Crystal  Space group  System  lab value  Theory  Calculated band gap [eV]
CoPt2Si6  Immm  -  -  LDA  0.00
NbWS2Se2  -  sheet, -0.5% uniaxial strain along a shortest lattice vector  -  GGA-PBE  0.00
GaAl3PAs3  Cm  +1.6% uniaxial strain along [010]  -  GGA-PBE  1.30
zinc blende AlP  F-43m  +2% biaxial strain in the (111) plane  unstrained AlP (F-43m): band gap 2.45 eV (300 K)  GW (G₀W₀@PBE)  2.19
theta-Al2O3  -  +3% biaxial strain in the (001) plane, other dimensions held  unstrained Al2O3 (θ, C2/m): band gap 7.4 eV  GGA-PBE  3.94
Si3C5  -  sheet, -0.8% biaxial strain in its plane  -  HSE06@PBE  1.52
sinoite (Si2N2O)  -  -4.5% biaxial strain in the (010) plane, other dimensions held  -  LDA  5.92
AlB3N2P2  Cm  -  -  HSE06@PBE  1.65
In2Sn5  C2/m  -  -  RPBE  0.00
gamma-MgH2  -  +2% biaxial strain in the (001) plane  -  TPSS  4.15
YInGa2O6  R3  -  -  PBEsol0  4.84
ordered GaTe0.5Se0.5  P-3m1  -  GaTe0.5Se0.5 (alloy, monoclinic, C2/m): band gap 1.8 eV (nanostructure, photoluminescence)  GW (G₀W₀@PBE)  0.98
CsCl-type LiCl  -  -  LiCl (rock-salt, Fm-3m): band gap 9.5 eV (approximate)  HSE06@PBE  5.68
ordered Cd0.875Hg0.125Se  Cm  -  -  HSE06@PBE  1.22
α-GeS  -  +2.4% biaxial strain in the (100) plane  unstrained GeS (orthorhombic, Pnma): band gap 1.74 eV (4.2 K)  revPBE  1.36
6H-ZnS  -  -1.6% biaxial strain in the (0001) plane  unstrained ZnS (6H, P63mc): band gap 3.84 eV  GGA-PBEsol  2.13